First-principles data

TiTaW2 (space group Pmmm) was studied in DFT (PBEsol), where its isotropic Poisson ratio (VRH) equals 0.367, its v_L (polycrystal) equals 4.601 km s⁻¹, its v_t (polycrystal) equals 2.112 km s⁻¹ and its elastic Debye temperature θ_D equals 280.8 K. Experiment gives LuPtBi (F-43m) a Debye temperature of 190 K (cubic half-Heusler, calorimetric, specific heat). Within DFT (PBEsol), half-Heusler LuPtBi is found to have an isotropic Poisson ratio (VRH) of 0.311, a v_L (polycrystal) of 3.489 km s⁻¹, a v_t (polycrystal) of 1.828 km s⁻¹ and an elastic Debye temperature θ_D of 211.8 K. Within DFT (PBEsol), hexagonal Sr₂PdCuAs₂ (space group P6̄m2, #187) is found to have an isotropic Poisson ratio (VRH) of 0.276, a v_L (polycrystal) of 4.379 km s⁻¹, a v_t (polycrystal) of 2.437 km s⁻¹ and an elastic Debye temperature θ_D of 286.6 K. BaSrZn2Sn2 (space group P-3m1) was studied in DFT (PBEsol), where its isotropic Poisson ratio (VRH) equals 0.215, its v_L (polycrystal) equals 3.719 km s⁻¹, its v_t (polycrystal) equals 2.242 km s⁻¹ and its elastic Debye temperature θ_D equals 241.1 K. Within DFT (PBEsol), cubic TaIr₇ (space group Fm3̄m, #225) is found to have an isotropic Poisson ratio (VRH) of 0.246, a v_L (polycrystal) of 5.500 km s⁻¹, a v_t (polycrystal) of 3.190 km s⁻¹ and an elastic Debye temperature θ_D of 433.7 K. cubic Nb₃Co (space group Pm3̄n, #223) was studied in DFT (PBEsol), where its isotropic Poisson ratio (VRH) equals 0.314, its v_L (polycrystal) equals 6.050 km s⁻¹, its v_t (polycrystal) equals 3.149 km s⁻¹ and its elastic Debye temperature θ_D equals 418.0 K. Within DFT (PBEsol), orthorhombic ZrIrPtNi (space group Pmmm, #47) is found to have an isotropic Poisson ratio (VRH) of 0.291, a v_L (polycrystal) of 5.139 km s⁻¹, a v_t (polycrystal) of 2.788 km s⁻¹ and an elastic Debye temperature θ_D of 378.2 K. cubic Ti₆ZnGa (space group Pm3̄, #200) was studied in hybrid DFT (HSE06), where its isotropic Poisson ratio (VRH) equals 0.237, its v_L (polycrystal) equals 6.402 km s⁻¹, its v_t (polycrystal) equals 3.757 km s⁻¹ and its elastic Debye temperature θ_D equals 491.2 K. Within MACE-MPA-0 (machine-learned potential), cubic Sr₂MnTeO₆ (space group Fm3̄m, #225) (remark: not the ground state) is found to have an isotropic Poisson ratio (VRH) of 0.284, a v_L (polycrystal) of 5.996 km s⁻¹, a v_t (polycrystal) of 3.295 km s⁻¹ and an elastic Debye temperature θ_D of 456.6 K. cubic Ti₅Mo₃ (space group Im3̄m, #229) was studied in DFT (PBEsol), where its isotropic Poisson ratio (VRH) equals 0.394, its v_L (polycrystal) equals 5.572 km s⁻¹, its v_t (polycrystal) equals 2.326 km s⁻¹ and its elastic Debye temperature θ_D equals 314.0 K. YSeCl (space group F-43m) was studied in vdW-DF-C09, where its isotropic Poisson ratio (VRH) equals 0.372. Within DFT (PBEsol), orthorhombic NbWAsP (space group Imm2, #44) is found to have an isotropic Poisson ratio (VRH) of 0.271, a v_L (polycrystal) of 5.997 km s⁻¹, a v_t (polycrystal) of 3.359 km s⁻¹ and an elastic Debye temperature θ_D of 444.7 K. cubic TiRuRhAl (space group F4̄3m, #216) was studied in DFT (LDA), where its isotropic Poisson ratio (VRH) equals 0.271, its v_L (polycrystal) equals 6.940 km s⁻¹, its v_t (polycrystal) equals 3.891 km s⁻¹ and its elastic Debye temperature θ_D equals 543.6 K. cubic Mo₃Ni (space group Pm3̄n, #223) was studied in hybrid DFT (HSE06), where its isotropic Poisson ratio (VRH) equals 0.318, its v_L (polycrystal) equals 6.484 km s⁻¹, its v_t (polycrystal) equals 3.350 km s⁻¹ and its elastic Debye temperature θ_D equals 462.0 K. When SiO2 (P3221) is measured, the Poisson's ratio is 0.084 (low quartz, 296 K). Within DFT (PBEsol), alpha-quartz SiO2 (space group P3221) (remark: doubtful) is found to have an isotropic Poisson ratio (VRH) of 0.038. cubic Hf₄P (space group Pm3̄m, #221) was studied in DFT (PBEsol), where its isotropic Poisson ratio (VRH) equals 0.291, its v_L (polycrystal) equals 4.263 km s⁻¹, its v_t (polycrystal) equals 2.314 km s⁻¹ and its elastic Debye temperature θ_D equals 274.3 K. Experiment gives YS (Fm-3m) a Poisson's ratio of 0.284 (single crystal, isotropic average of ultrasonic single-crystal elastic constants), a longitudinal speed of sound of 5.79 km/s (from the elastic constants, on a single crystal), a transverse speed of sound of 3181 m/s (NaCl type, polycrystal) and a Debye temperature of 387 K (NaCl structure, from elastic constants). NaCl-type yttrium monosulfide was studied in DFT (PBEsol), where its isotropic Poisson ratio (VRH) equals 0.303, its v_L (polycrystal) equals 5.820 km s⁻¹, its v_t (polycrystal) equals 3.095 km s⁻¹ and its elastic Debye temperature θ_D equals 377.2 K. Within DFT (PBEsol), cubic Mo₃Pb (space group Pm3̄n, #223) is found to have an isotropic Poisson ratio (VRH) of 0.319, a v_L (polycrystal) of 5.303 km s⁻¹, a v_t (polycrystal) of 2.732 km s⁻¹ and an elastic Debye temperature θ_D of 355.8 K. cubic MgY₃N (space group Pm3̄m, #221) was studied in DFT (PBEsol), where its isotropic Poisson ratio (VRH) equals 0.230, its v_L (polycrystal) equals 5.668 km s⁻¹, its v_t (polycrystal) equals 3.357 km s⁻¹ and its elastic Debye temperature θ_D equals 392.5 K. Within DFT (PBEsol), orthorhombic NbNi₂ (space group Immm, #71) is found to have an isotropic Poisson ratio (VRH) of 0.359, a v_L (polycrystal) of 5.804 km s⁻¹, a v_t (polycrystal) of 2.719 km s⁻¹ and an elastic Debye temperature θ_D of 391.4 K. Within SG4, cubic ordered NaBr₀.₇₅I₀.₂₅ (space group Pm3̄m, #221) is found to have an isotropic Poisson ratio (VRH) of 0.258, a v_L (polycrystal) of 3.095 km s⁻¹, a v_t (polycrystal) of 1.768 km s⁻¹ and an elastic Debye temperature θ_D of 192.0 K. Within DFT (r2SCAN), cubic Ba₂HgGe (space group Fm3̄m, #225) is found to have an isotropic Poisson ratio (VRH) of 0.234, a v_L (polycrystal) of 2.958 km s⁻¹, a v_t (polycrystal) of 1.742 km s⁻¹ and an elastic Debye temperature θ_D of 176.9 K. orthorhombic SrCaZnGa (space group Amm2, #38) was studied in DFT (PBEsol), where its isotropic Poisson ratio (VRH) equals 0.269, its v_L (polycrystal) equals 3.673 km s⁻¹, its v_t (polycrystal) equals 2.064 km s⁻¹ and its elastic Debye temperature θ_D equals 227.0 K. WRuIrRh (space group Pmmm) was studied in DFT (PBEsol), where its isotropic Poisson ratio (VRH) equals 0.242, its v_L (polycrystal) equals 6.116 km s⁻¹, its v_t (polycrystal) equals 3.569 km s⁻¹ and its elastic Debye temperature θ_D equals 488.9 K. Within hybrid DFT (HSE06), cubic KYRuH₆ (space group F4̄3m, #216) is found to have an isotropic Poisson ratio (VRH) of 0.281, a v_L (polycrystal) of 5.122 km s⁻¹, a v_t (polycrystal) of 2.828 km s⁻¹ and an elastic Debye temperature θ_D of 426.0 K. Within DFT (LDA), cubic Sc₄As₃Se (space group Pm3̄m, #221) is found to have an isotropic Poisson ratio (VRH) of 0.237, a v_L (polycrystal) of 5.957 km s⁻¹, a v_t (polycrystal) of 3.498 km s⁻¹ and an elastic Debye temperature θ_D of 431.7 K. Within DFT (PBEsol), orthorhombic Cu₂Si (space group Cmcm, #63) is found to have an isotropic Poisson ratio (VRH) of 0.306, a v_L (polycrystal) of 5.876 km s⁻¹, a v_t (polycrystal) of 3.105 km s⁻¹ and an elastic Debye temperature θ_D of 453.7 K. cubic MgYPt₄ (space group F4̄3m, #216) was studied in hybrid DFT (HSE06), where its isotropic Poisson ratio (VRH) equals 0.341, its v_L (polycrystal) equals 4.319 km s⁻¹, its v_t (polycrystal) equals 2.121 km s⁻¹ and its elastic Debye temperature θ_D equals 271.6 K. cubic Sc₆Al₂O (space group Fm3̄m, #225) was studied in hybrid DFT (HSE06), where its isotropic Poisson ratio (VRH) equals 0.244, its v_L (polycrystal) equals 6.837 km s⁻¹, its v_t (polycrystal) equals 3.976 km s⁻¹ and its elastic Debye temperature θ_D equals 490.8 K. Experiment gives FeSi (P213) a Debye temperature of 515 K (calorimetric). Within DFT (r2SCAN), B2 iron monosilicide is found to have an isotropic Poisson ratio (VRH) of 0.291, a v_L (polycrystal) of 8.058 km s⁻¹, a v_t (polycrystal) of 4.372 km s⁻¹ and an elastic Debye temperature θ_D of 670.7 K. As measured, ZnO (P63mc) has a longitudinal speed of sound of 6.4 km/s (300 K) and a transverse speed of sound of 2.84 km/s (Voigt-Reuss-Hill average of measured elastic constants). As measured, ZnO (hexagonal, P63mc) has a Poisson's ratio of 0.358 (polycrystal, 293 K). As measured, ZnO (wurtzite, P63mc) has a Debye temperature of 416 K (extrapolated to 0 K). rock-salt ZnO (space group Fm-3m) was studied in DFT (LDA), where its isotropic Poisson ratio (VRH) equals 0.338, its v_L (polycrystal) equals 6.561 km s⁻¹, its v_t (polycrystal) equals 3.247 km s⁻¹ and its elastic Debye temperature θ_D equals 514.6 K. Within DFT (PBEsol), orthorhombic BaCaCdAg (space group Amm2, #38) is found to have an isotropic Poisson ratio (VRH) of 0.317, a v_L (polycrystal) of 2.776 km s⁻¹, a v_t (polycrystal) of 1.438 km s⁻¹ and an elastic Debye temperature θ_D of 150.8 K.